Calculated properties

orthorhombic FeCoNi in No. 62 / PBEsol / net magnetization: 1.53 μB per atom; vs experimental value: Fe0.333Co0.333Ni0.333 (alloy, Fm-3m): saturation moment per atom = 1.702 μB (5 K, SQUID magnetometry)
monoclinic La2Mn2CGe2 in No. 12, (010) slab, thickness t = 4.1 Å / PBEsol / net magnetization: 0.59 μB per atom
monoclinic MnCo2Ni12 in No. 12 / PBEsol / net magnetization: 0.89 μB per atom
Co3Si in Pmmn, (100) surface, 4.0 Å film / LDA / net magnetization: 1.00 μB per atom
KRbU2O6 in Fm-3m / r2SCAN / net magnetization: 0.20 μB per atom
tetragonal ScMnPt2 in No. 139, (100) slab, thickness t = 4.1 Å / HSE06 / net magnetization: 1.19 μB per atom
tetragonal WFe5Al4 in No. 123, (110) slab, thickness t = 8.1 Å / r2SCAN / net magnetization: 1.14 μB per atom
Sr2CuP2O8 in C2/m, (001) surface, 18.8 Å film / PBEsol (remark: not the ground state) / net magnetization: 0.08 μB per atom
FeAs, (001)-oriented slab, t ≈ 9 Å, outermost As atoms replaced with Bi / PBEsol / net magnetization: 0.72 μB per atom
cubic LiBa2RuO6 in No. 225, (110) slab, thickness t = 5.6 Å / HSE06 / net magnetization: 0.10 μB per atom
cubic CmPd3 in No. 221 / HSE06 (remark: not the ground state) / net magnetization: 1.80 μB per atom
trigonal CsRbMgCrH6 in No. 156 / LAK / net magnetization: 0.20 μB per atom